{"formula": "MnZn2Te3", "sg": "Cm", "case": "-1.6% uniaxial strain along [100]", "xc": "DFT-PBE", "volume per atom [Å^3/atom]": 30}
{"formula": "LaBiS3", "sg": "P3m1", "case": "on the lattice of LaYS3", "xc": "HSE06@PBE", "calculated direct gap Eg,dir [eV]": 2.159}
{"formula": "CoFeN2", "sg": "P-4m2", "case": "+2.4% biaxial strain in the (001) plane", "xc": "DFT-PBEsol", "out-of-plane strain ε⊥ for the (001) orientation [%]": -3.224}
{"formula": "Pb3Ge2Te5", "sg": "R-3m", "case": "-1% biaxial strain in the (10-10) plane", "xc": "DFT-PBEsol", "out-of-plane strain ε⊥ for the (10-10) orientation [%]": 0.831}
{"formula": "Ta3Mn3Sb2", "sg": "Pmm2", "case": "+2.4% biaxial strain in the (010) plane", "xc": "DFT (r2SCAN)", "near-Fermi-level density of states (DOS, window half-width ≈ 0.2 eV) [states/eV per atom]": 0.859, "spin polarization P close to the Fermi level [%]": -6.42, "maximum local spin moment [μB]": 3.499}
{"formula": "AgCuAl2", "sg": "P-6m2", "case": "+2% biaxial strain in the (10-10) plane", "xc": "DFT (LDA)", "calculated band-gap energy [eV]": 0.0}
{"formula": "NaCrV2O6", "sg": "Cmm2", "xc": "PBE+U", "net magnetic moment μ [μB per atom]": 0.5}
{"formula": "Cu6SeS5", "sg": "P3m1", "xc": "PET-MAD-S 1.6 (machine-learned potential)", "remark": "without LO-TO splitting", "maximum zone-center phonon frequency (no LO-TO splitting) [cm-1]": 435}
{"formula": "Nb2C (niobium subcarbide)", "sg": "Pnma", "xc": "revTPSS", "near-Fermi-level density of states (DOS, window half-width ≈ 0.4 eV) [states/eV per atom]": 0.426}
{"formula": "NdAuAl", "sg": "P63/mmc", "xc": "r²SCAN+D3(BJ)", "near-Fermi-level density of states (DOS, window half-width ≈ 0.2 eV) [states/eV per atom]": 1.652, "spin polarization P close to the Fermi level [%]": 68.06, "maximum local spin moment [μB]": 3.014}
{"formula": "SiGe", "sg": "Ama2", "case": "+1.6% uniaxial strain along [100], other dimensions held", "expt.": "Si0.5Ge0.5 (diamond-type random alloy, Fd-3m): highest zone-centre phonon = 490 cm⁻¹ (film, 300 K, Raman scattering)", "xc": "GFN1-xTB (tight binding)", "remark": "without LO-TO splitting", "maximum zone-center phonon frequency (no LO-TO splitting) [cm-1]": 409}
{"formula": "Al4BiAs2Sb", "sg": "R3m", "xc": "HSE06+D3(BJ)", "calculated band-gap energy [eV]": 0.4}
{"formula": "Al3Ga5N8", "sg": "Pmm2", "xc": "rev-vdW-DF2", "volume per atom [Å^3/atom]": 11}
{"formula": "CuNi", "sg": "P4/nmm", "xc": "DFT-PBE", "calculated band-gap energy [eV]": 0.0}
{"formula": "wurtzite indium(III) antimonide", "sg": "P6_3mc", "expt.": "InSb (F-43m): volume = 34.12 Å³/atom (diffraction)", "xc": "DFT (r2SCAN)", "volume per atom [Å^3/atom]": 35}
{"formula": "InGa4N2Sb3", "sg": "R3m", "xc": "DFT (r2SCAN)", "near-Fermi-level density of states (DOS, window half-width ≈ 0.2 eV) [states/eV per atom]": 0.183}